According to PBE+D3(BJ), Ag₄Au₃In₅ [P3m1] (-0.5% equibiaxial strain in (0001)) has a calculated band gap of 0.0 eV.
At the PBE0@PBE level, MgCdZn2S4 [P3m1] (+3% uniaxial strain along [0001], other dimensions held) shows a calculated band gap of 3.3 eV.
At the HSE06@PBE level, Li₇O₆Ta [R3] (+1.5% equibiaxial strain in (0001), other strain components zero) shows a calculated band gap of 6.3 eV.
According to DFT-r2SCAN, C15 Laves phase BaPd₂ (+2.4% equibiaxial strain in (001), other strain components zero) has a calculated band gap of 0.0 eV.
At the HSE06@PBE level, CaO₆PbZr₂ [I4̄2m] shows a calculated band gap of 4.5 eV.
At the DFT-PBEsol level, CsLiO [Cmcm] shows a calculated band gap of 1.6 eV.
At the B3LYP level, cubic BaTiO3 [Pm-3m] shows a calculated band gap of 3.4 eV. When it is measured, the band gap is 3.41 eV (thermal gap from high-temperature equilibrium conductivity (above 600 C), conductivity minimum vs PO2).
According to HSEsol, Hf₃N₆Ti₂W [Pm] has a calculated band gap of 0.0 eV.
At the DFT-PBEsol level, a sheet of As2Se3 (-1.6% uniaxial strain along a shortest lattice vector) shows a calculated band gap of 1.3 eV.
At the GW (G₀W₀@PBE) level, BNO₄ [I4̄] shows a calculated band gap of 9.5 eV.
At the DFT-PBE level, MnTe₂Zn [R3̄m] (ε = +2.4% along [0001], all other strain components zero) shows a calculated band gap of 0.0 eV. As measured, unstrained MnTe2Zn (alloy, F-43m) has an optical gap of 2.0 eV (UV-vis-NIR absorption edge).
At the DFT (LDA) level, Co₂GeNi₂Si [P6̄m2] shows a calculated band gap of 0.0 eV.
According to optB88-vdW, silver sulfide bromide (Ag₃SBr) [Fmm2] has a calculated band gap of 0.4 eV. Experimentally, Ag3SBr (cubic anti-perovskite, Pm-3m) has a band gap of 0.97 eV (film, photothermal deflection spectroscopy).
At the DFT (LDA) level, ordered Ba₀.₅Sr₀.₅O [R3̄m] (shear strain of +1.5% between the [0001] and [112̄0] directions) shows a calculated band gap of 2.2 eV.
At the DFT-PBE level, AuCu₃Sb₄ [P2/m] shows a calculated band gap of 0.0 eV.
According to r2SCAN+D3(BJ), Mo₂S₈VW [Imm2] (shear strain of +2.25% between the [001] and [010] directions) has a calculated band gap of 0.0 eV.